crystal & space group & case & functional & remark & calculated VBM–CBM gap [eV] & measured \\
\hline
B11 TiAg & P4/nmm & at 6 GPa & WC & - & 0.00 & - \\
hexagonal ordered Hf$_{0.5}$Ti$_{0.5}$N & No. 187 & - & vdW-DF-cx & - & 0.00 & - \\
cubic ordered Ba$_{0.5}$Sr$_{0.5}$CrO$_3$ & No. 225 & biaxial ε$_∥$ = +2%, (001) plane & vdW-DF2 & - & 0.00 & - \\
rocksalt lead monoselenide & - & - & DFT (r2SCAN) & - & 0.67 & band gap = 0.26 eV (halite, 298 K) \\
cubic Na$_3$PBr$_6$ & No. 225 & pressurized to 1 GPa & DFT (PBE) & - & 2.07 & - \\
MgZn4S5 & R3m & -1.2% uniaxial strain along [11-20] & PBE0 & - & 4.13 & - \\
trigonal InSbNAs & No. 156 & lattice parameters set to InGaNAs values & hybrid DFT (HSE06) & - & 0.00 & - \\
rocksalt lead monotelluride & - & +2% (001) biaxial strain, out-of-plane dimension fixed & GW (G0W0 from PBEsol) & - & 1.10 & unstrained PbTe (Fm-3m): band gap = 0.32 eV (298 K) \\
rhombohedral NaBiO$_2$ & No. 166 & biaxial ε$_∥$ = +4.5%, (10$\bar{1}$0) plane & GLLB-SC & - & 2.47 & - \\
cubic ordered Rb$_{0.5}$K$_{0.5}$CaF$_3$ & No. 225 & - & AM05 & - & 6.50 & - \\
ilmenite cobalt metastannate & - & lattice parameters set to MnSnO$_3$ values & PBEsol+U & - & 0.99 & - \\
orthorhombic indium orthoarsenate (InAsO$_4$) & No. 63 & - & DFT-LDA & - & 1.72 & - \\
Cd8SSe7 & Pm & +2.25% shear strain between [100] and [001] & HSE06@PBE & - & 1.49 & - \\
hexagonal WSSe & No. 187 & - & PBE+D3(BJ) & - & 0.85 & WSSe (P3m1): optical gap = 1.9 eV (film, 1 layer, 0 K, photoluminescence) \\
hexagonal lanthanum trichloride & - & biaxial ε$_∥$ = +2.4%, (0001) plane & HSE06@PBE & - & 6.38 & unstrained LaCl3 (P63/m): band gap = 7.0 eV \\
trigonal MgCd$_2$SSe$_2$ & No. 164 & lattice parameters set to MgPb$_2$SSe$_2$ values & DFT (PBEsol) & doubtful: the gap is so narrow that the bands may be crossed or inverted & 0.12 & - \\
monoclinic Ag$_3$CuNi$_2$Sn$_2$ & No. 6 & biaxial ε$_∥$ = -1%, (001) plane & DFT-LDA & - & 0.00 & - \\
rhombohedral ordered In$_{0.75}$Ga$_{0.25}$P$_{0.5}$As$_{0.5}$ & No. 160 & - & PBE+D3 & - & 0.00 & - \\
NiAs-type MoN & P63/mmc & -0.75% uniaxial strain along [1-100] & DFT (PBE) & - & 0.00 & unstrained MoN (hexagonal, ordered, P63mc): band gap = 0 eV (a metal, no gap) \\
rhombohedral ordered Sn$_{0.5}$Ge$_{0.5}$S$_{0.5}$Te$_{0.5}$ & No. 160 & shear strain of +3.38% between the [1$\bar{1}$00] and [0001] directions & DFT-LDA & - & 0.24 & - \\
cubic FeIr$_3$ & No. 221 & - & DFT (PBEsol) & - & 0.00 & - \\
tetragonal BaSnHf$_2$O$_6$ & No. 123 & pressurized to 2 GPa & hybrid DFT (HSE06) & - & 4.24 & - \\
tetragonal niobium(III) nitride (NbN) & No. 109 & - & WC & - & 0.30 & NbN (Fm-3m): band gap = 0 eV (a metal, no gap) \\
TiAlO3 (titanium aluminum oxide) & R3c & +3% uniaxial deformation along [1-100] & DFT-LDA & - & 0.00 & - \\